DFT results

ZnC₄N₂H₁₄Cl₄ (#14) by HSE06 → computed VBM–CBM gap 5.40 eV
LaCuO3 (R-3c) by r²SCAN+rVV10 → compression modulus 182 GPa
MgO (Fm-3m) by PBE0 → formation energy -2.81 eV atom⁻¹; vs observed: formation enthalpy = -601.7 kJ/mol, or -3.118 eV/atom (298 K, Kubaschewski thermochemical tables)
Ti₆NbRh₅ (#71) by r2SCAN → volume per atom 15.0 Å³ per atom
Al₂CS (#122), substitutional N on the S site by the study of a defect (r²SCAN, along one configuration coordinate) → defect luminescence FWHM at 300 K 0.36 eV, Huang–Rhys parameter S of the defect center 5.7
W₂CoB₂ (#71) by r²SCAN+rVV10 → formation energy -0.44 eV atom⁻¹
AgCuAl₂Te₂Se₂ (#5) by HSE06 → computed VBM–CBM gap 1.90 eV
Pt₂PdSi(0 1 0) slab (#63) by r2SCAN → work function Φ 5.07 eV
FeBe8Si7As12P4 (P1) by HSE06 → computed VBM–CBM gap 0.00 eV
monoclinic Y₄Al₂O₉ by PBE0 → computed smallest direct gap 6.82 eV, theoretical density 4.53 g/cm^3, signed distance to the hull of all other phases (positive above) 13 meV/atom; vs observed: density = 4.497 g/cm³ (ceramic, 99.5% dense, spark plasma sintered at 1800 C, Archimedes)
Ba3Sr4O7 (Immm), (107) surface by r²SCAN+rVV10 → E_vac − E_VBM 3.32 eV
Li2SiO3 (Cmc21) by derived from HSE06, and from the study of doping limits (r²SCAN, against HSE06's band edges) → separation of the n-type and p-type Fermi-level pinning energies 5.18 eV
MgAu₅Ga(1 1 2) slab (#123) by r2SCAN → work function Φ 4.79 eV
CaLaMnNbO₆ (#7) by r²SCAN+U → max. atomic moment 4.19 μB, net magnetization 0.00 T, FM stabilisation energy against the most favourable competing order -7 meV per magnetic atom
hexaindium heptasulfide (In₆S₇) (#11) by r2SCAN → r2SCAN high-frequency relative permittivity 9.11
BaAg₃Zn₂(11-22) slab (#191) by r²SCAN+rVV10 → surface energy γ 0.97 J/m^2
SrCu₂GeSe₄ (#40) by HSE06 → computed VBM–CBM gap 1.71 eV
orthorhombic molybdenum digermanide by r2SCAN → mean linear thermal expansion coefficient at 300 K within the full quasi-harmonic approximation (r2SCAN) 8.1 ppm/K, percentage of the positive CTE contribution offset by negative-Grüneisen modes at 300 K (r2SCAN) 0.00 %
MgZrN₂(1 0 5) slab (#141) by r2SCAN → surface energy γ 1.62 J/m^2
Ba₂PI (#166) by the study of doping limits (r²SCAN, against HSE06's band edges) → n-type dopability limit below the conduction-band minimum (CBM) -0.958 eV, p-type Fermi level limit above Ev 0.68 eV
TlTeF5 (Pnma) by r²SCAN+rVV10 → shear elastic modulus 10 GPa, E 27 GPa
Cu₂HgSiTe₂S₂ (#5), Ag interstitial by the study of a defect (r²SCAN, against HSE06's band edges) → mid-gap defect formation energy in the most favourable chemical-potential limit 1.10 eV, interstitial formation energy at mid-gap (elemental reference) 1.04 eV
LiZnAsO4 (R3), pH: 7 by a Pourbaix diagram (r²SCAN+rVV10, with tabulated energies of ions and oxides) → thermodynamic driving force for aqueous decomposition at pH 7 and a potential of 1.23 V 0.10 eV atom⁻¹, atomic fraction lost to dissolution or gas evolution at pH 7 and 1.23 V (excluding O and H) 44 %, volume of oxygen-bearing solid decomposition products relative to the original volume at 1.23 V and pH 7 1.1
LaCuTeS (#14) by r²SCANh → computed smallest direct gap 1.15 eV, bandgap calculated with spin–orbit coupling (SOC) 0.98 eV, theoretical density 6.33 g/cm^3, signed distance to the hull of all other phases (positive above) -18 meV/atom